Ca2Fe2Si5O14(OH) (P-1): theory against experiment

### Density
| source | value | notes |
|---|---|---|
| r2SCAN+U | 3.38 g/cm³ | calculated |
| measured | 3.4 g/cm³ | babingtonite, from specific gravity |
| measured | 3.36 g/cm³ | babingtonite |

### Volume
| source | value | notes |
|---|---|---|
| r2SCAN+U | 11.28 Å³/atom | calculated |
| measured | 11.68 Å³/atom | diffraction |